DFT results

PdHgNa4F8 in Cmmm by DFT-r2SCAN -> computed least direct gap 1.90 eV
spinel NiFe2O4 in Fd-3m by r²SCAN+U -> formation energy -1.5 eV/atom; vs expt.: formation enthalpy -1077 kJ/mol (cubic)
HgF2 in I41/amd by DFT-r2SCAN -> formation energy -1.5 eV/atom; vs expt.: HgF2 (Fm-3m): formation enthalpy -105 kcal/mol (298 K)
NbOBr2Cl in C2 by vdW-DF3-opt2 -> computed excess of a free layer's least direct gap over its band gap 0.02 eV, depth of a free layer's highest filled level below the vacuum's 7.11 eV, step in the vacuum level across a free layer 0.00 eV, computed excess of a free layer's band gap over the crystal's 0.01 eV, net moment of a free layer 0 μB per nm²
TcReBr8 in P2 by r²SCAN+rVV10 -> density 5.42 g/cm³, energy above competing phases 9 meV/atom, cohesive energy 3.12 eV/atom
SnAg2Te3 in P-3m1 by r²SCAN+rVV10 -> density 7.56 g/cm³, energy above competing phases 40 meV/atom, cohesive energy 3.01 eV/atom, states at Fermi level 0.61 per eV per atom
NaV(SO4)2 in C2/m by r²SCAN+U -> computed least direct gap 1.59 eV
rocksaline WMgN2 by r²SCANh -> computed least direct gap 2.41 eV, computed band gap with spin-orbit coupling 1.61 eV, density 10.21 g/cm³, energy above competing phases -214 meV/atom
WTlSbO6 in Ima2 by DFT-r2SCAN -> formation energy -1.8 eV/atom
ScMnCl6 in C2 by r²SCAN+U -> net magnetic moment 0.5 μB/atom
MnCa2O3 in Fddd by r²SCAN+U -> density 3.96 g/cm³, energy above competing phases 22 meV/atom
Cd3MgNaP3 in P21/m by DFT-PBEsol -> net magnetic moment 0.0 μB/atom
Rb2AgBiCl6 in Fm-3m by DFT-HSE06 -> computed least direct gap 3.83 eV
CrAgSe2 in R3m by DFT-r2SCAN -> density 6.23 g/cm³, cohesive energy 3.43 eV/atom
KHF2 in Cmc21 by r²SCAN, an upper bound -> depth of the polar well 8.1 meV per atom, barrier to reversing the polarisation 59.7 meV per atom
K2NaGaP2 in Ibam by r²SCAN+rVV10 -> density 2.59 g/cm³, energy above competing phases -60 meV/atom, cohesive energy 2.79 eV/atom; vs expt.: density 2.521 g/cm³ (orthorhombic, X-ray density)
AlGdO3 perovskite by DFT-HSE06 -> volume 10 Å³/atom; vs expt.: volume 10.38 Å³/atom (295 K, diffraction)
IrMnO3 in R-3 by r²SCAN+U -> largest atomic moment 3.95 μB, magnetisation 0.84 T, lead of parallel spins over the best other order 48 meV per magnetic atom
PdLi2P in P4/nmm by the learned potential PET-MAD, at its own relaxed structure and not DFT's -> volume in a learned potential, at its own relaxed structure 12.94 Å³ per atom, formation energy in a learned potential, at its own relaxed structures -0.608 eV per atom, energy above rivals in a learned potential, at its own relaxed structures 130 meV per atom
AgF4 in Fdd2 by r²SCAN+rVV10 -> computed least direct gap 0.56 eV
KBr in P63/mmc by DFT-PBE -> net magnetic moment 0.0 μB/atom
CrAgLiF6 in C2, start: HSE06 by DFT (HSE06) -> band gap of the HSE06 run from which G0W0 starts 1.30 eV
K2Fe2Cr3O9 in P-3m1 by r²SCAN+U -> formation energy -2.0 eV/atom
V2O5 in I213, no spin by DFT-r2SCAN -> computed least direct gap 3.45 eV; vs expt.: V2O5 (Pmmn): smallest direct gap 2.3 eV (powder, diffuse reflectance)